Crystal	Space group	System	Method	Atomic volume [A^3/atom]	measured
hexagonal titanium gallium boride TiGaB	P-6m2, no. 187	-0.5% biaxial strain parallel to (0001)	PBEsol	11.9	-
hexagonal Ti-Cd compound TiCd2	P6/mmm, no. 191	-	rSCAN	19.7	-
rhombohedral Nb-Al compound NbAl4	R-3m, no. 166	-	AM05	16.7	-
orthorhombic La-Ga-Al compound LaGaAl3	Fmm2, no. 42	-	PET-OMat-S (machine-learned potential)	20.9	-
monoclinic Mg-Nb-Pb compound Mg2NbPb	C2/m, no. 12	-	r2SCAN+SOC	20.3	-
orthorhombic Ti-Ag-Al compound Ti2AgAl3	Cmmm, no. 65	-0.75% biaxial strain parallel to (010)	HSE06	15.9	-
tetragonal MgGa2SiN4	I-42m, no. 121	-	PBEsol	11.0	-
TaNbVN3	P-6	-	BEEF-vdW	10.8	-
Hf3Rh6Zn2Ga	Immm	at 5 GPa	TM	14.7	-
3R-TaS2	R3m	-1% biaxial strain in the (0001) plane	HSE06+D3(BJ)	17.9	unstrained TaS2 (Fmm2): volume = 35.06 Å³/atom (diffraction)
Cs2SrPb2Se4	C2/m	-0.5% biaxial strain in the (001) plane	SevenNet-l3i5 (machine-learned potential)	38.7	-
ThSi2-type YSi2	I41/amd	-	MS0	19.1	YSi2 (P6/mmm): volume = 17.71 Å³/atom (diffraction)